Simulation summary

PET-OMAD-S (machine-learned potential) run on PdSn4 (P4/nbm), (100) surface, 12.9 Å film finished: specific surface energy = 0.82 J/m²
rev-vdW-DF2 run on LaPt(110) surface (Fm-3m), film thickness 4.2 Å finished: mean density of states in a window of roughly ±0.2 eV centred on E_F = 0.914 states/eV per atom
r2SCAN+D3(BJ) run on TaSn2SSe5 (Cm), neutral F interstitial, 27-atom supercell finished: mean density of states in a window of roughly ±0.4 eV centred on E_F = 0.235 states/eV per atom
DFT (PBEsol) run on AuInSn (Cm), Cd incorporated on the In sublattice (site 2 of 4), on 1 of 12 sublattice sites finished: mean density of states in a window of roughly ±0.4 eV centred on E_F = 0.376 states/eV per atom
MGGAC run on Al4B2N2AsP3 (P1) (remark: doubtful) finished: effective mass of electrons = 0.33 m₀
DFT (PBEsol) run on MnFe3PtNi3 (Cm) (remark: not the ground state) finished: cell volume per atom = 11.5 Å³ per atom
HSE06 hybrid DFT run on chalcopyrite ZnSnAs2, Sc incorporated on the Zn sublattice, on 1 of 8 sublattice sites finished: calculated widest DOS gap near the Fermi level E_F = 0.769 eV, calculated occupied-unoccupied gap = 0.000 eV [experimental value: undoped ZnSnAs2 (I-42d): band gap 0.7 eV]
DFT (PBEsol) run on BaYCuSe3 (P21/m) finished: calculated E_gap = 0.55 eV
r2SCAN meta-GGA run on Mn2IrCo2NiGa2 (P-4m2) finished: lattice constant a = 4.126 angstrom, lattice parameter c = 5.819 angstrom, ρ = 10.36 g/cm^3, average nearest-neighbor distance = 2.509 angstrom, average distance from Ni to its 8 nearest neighbors = 2.497 angstrom
r2SCAN+SOC run on La2Ir3AgGa4 (P-4m2), neutral Ir vacancy (5-fold site), supercell size: 30 atoms, reference: pure elements (remark: doubtful: it includes the strain energy of another functional's geometry) finished: ΔE_f = 1.37 eV
rVV10 run on CoTeBr (Pmmn), neutral Te-on-Co antisite, 24-atom cell finished: mean density of states in a window of roughly ±0.4 eV centred on E_F = 0.554 states/eV per atom, net magnetic moment of the simulation cell (spin only) = 0.000 μ_B, highest spin moment of any atom = 0.000 μ_B
HSE06 hybrid DFT run on stannite Cu2CdSnSe4 (I-42m), P incorporated on the Se sublattice, on 1 of 16 sublattice sites finished: calculated widest DOS gap near the Fermi level E_F = 0.539 eV, calculated occupied-unoccupied gap = 0.000 eV [experimental value: undoped Cu2CdSnSe4 (I-42m): band gap 0.96 eV]